Simulation summary

[DFT-r2SCAN] TaWMoP3 in Cm: mean density of states in a window of roughly ±0.2 eV centred on E_F = 0.482 states/eV per atom, direction-averaged Drude plasma frequency = 4.754 eV, direction-averaged resistivity scaling figure of merit (ρ_0λ) = 11.54 10⁻¹⁶ Ω m²
[DFT-r2SCAN] Zn3CdO2S2 in C2: low-frequency dielectric constant = 10.2
[r2SCAN+rVV10] ordered Sn₂Te₂Se₀.₅S₀.₅ in #10: heat of formation = -0.29 eV/atom
[HISS] VNiIrPt in #47 (remark: doubtful): average volume per atom = 13.5 Å^3/atom
[r2SCAN+SOC] ordered GeS₀.₂Se₀.₆Te₀.₂ in #107: calculated band gap E_g = 0.30 eV
[SevenNet-0 (machine-learned potential)] Ga₄Al₂PSb₅ in #156: K_0 = 45 GPa
[GFN1-xTB (tight binding)] InN (indium nitride) in #216, -3% biaxial strain in the (110) plane (remark: without LO-TO splitting): highest phonon wavenumber at q = 0 (without LO–TO splitting) = 443 1/cm; vs experimental value: InN (F-43m): highest zone-centre phonon 457 cm⁻¹ (film, Raman scattering)
[HSE03] V9Ti2Re in Cmmm, +3% biaxial strain in the (010) plane, other dimensions held: calculated band gap E_g = 0.00 eV
[DFT-r2SCAN] SrPb₃S₄ in #166, +1% uniaxial strain along [1-100] (remark: without LO-TO splitting): highest phonon wavenumber at q = 0 (without LO–TO splitting) = 248 1/cm
[DFT-PBEsol] ordered ZnSn₀.₅Ge₀.₅O₃ in #146: low-frequency dielectric constant = 15.7
[AM05] TaIr₂In in #225: mean density of states in a window of roughly ±0.2 eV centred on E_F = 1.248 states/eV per atom, average Fermi velocity = 2.476 10⁵ m/s
[DFT (LDA)] Ti₂Pt₂NiCuAl₂ in #115: mean density of states in a window of roughly ±0.2 eV centred on E_F = 0.649 states/eV per atom
[DFT-r2SCAN] ZnPtNi₂N in #123: mean density of states in a window of roughly ±0.4 eV centred on E_F = 0.636 states/eV per atom, G_Hill = 62.92 GPa, Young's modulus (Voigt–Reuss–Hill average) = 171.5 GPa, elastic constant C11 = 357.8 GPa, elastic constant C12 = 173.4 GPa, elastic constant C13 = 160.5 GPa
[PET-OMat-S (machine-learned potential)] NaPSe₂ in #166 (remark: without LO-TO splitting): highest phonon wavenumber at q = 0 (without LO–TO splitting) = 302 1/cm
[DFT-PBEsol] CaCuMgSi₂ in #119, on the lattice of CaAgMgSi2: frequency of the lowest Γ-point optical mode (negative values denote imaginary frequencies) = 106.9 1/cm
[DFT-PBEsol] Mo₂Ru₄AgAl in #166: K_0 = 266 GPa